[DFT (r2SCAN)] Ag3MoO3F3 in R3, #146: bulk modulus = 62 GPa
[hybrid DFT (HSE06)] CuHg2GaS4 in I-42m, #121: net moment = 0.00 μB per atom
[r²SCAN+rVV10] Ca2Si5N8 in Cc, #9: density = 3.08 g/cm³, energy above competing phases = -32 meV/atom, cohesive energy = 5.92 eV/atom
[r²SCAN+DMFT at 600 K with a fixed double counting] NiRhP in P4/nmm, #129: magnetic ions' share of the states at the poorer edge of the gap by DMFT, taken as 0 if there is no gap or a wide band sets it = 0.00 %
[DFT (r2SCAN)] NbFeAl in Amm2, #38: volume = 14.5 Å³ per atom
[the RPA on formation and cohesion (on r²SCAN's orbitals)] Ba2O(OH)2 in C2/m, #12: formation energy by the RPA = -2.16 eV per atom, cohesive energy by the RPA = 4.39 eV per atom
[DFT (r2SCAN)] Rb2Na(CO3)F in C2, #5: energy of formation = -2.10 eV per atom
[DFT (r2SCAN)] Mn3Co3Ga2 in Pmmm, #47: density = 7.82 g/cm³, energy above competing phases = 41 meV/atom, cohesive energy = 3.90 eV/atom, states at Fermi level = 0.53 per eV per atom
[PBEsol+DMFT at 600 K with a fixed double counting] HfMnSi in Pnma, #62: magnetic ions' share of the states at the poorer edge of the gap by DMFT, taken as 0 if there is no gap or a wide band sets it = 0.00 %
[r²SCAN+rVV10] LiBrO4·3H2O in P6_3mc, #186: volume = 9.1 Å³ per atom [measured: volume 9.84 Å³/atom (296 K, diffraction)]
[G0W0's levels and their symmetry (from r²SCAN, with HSE06's spin-orbit coupling)] anti-Ruddlesden-Popper Ca4Sb2O, start: r²SCAN: margin of the class by G0W0 = 2.28 eV, inversion energy by G0W0 (negative if inverted) = 2.28 eV
[DFT (r2SCAN)] Hf2TcZn in Fm-3m, #225: volume = 17.5 Å³ per atom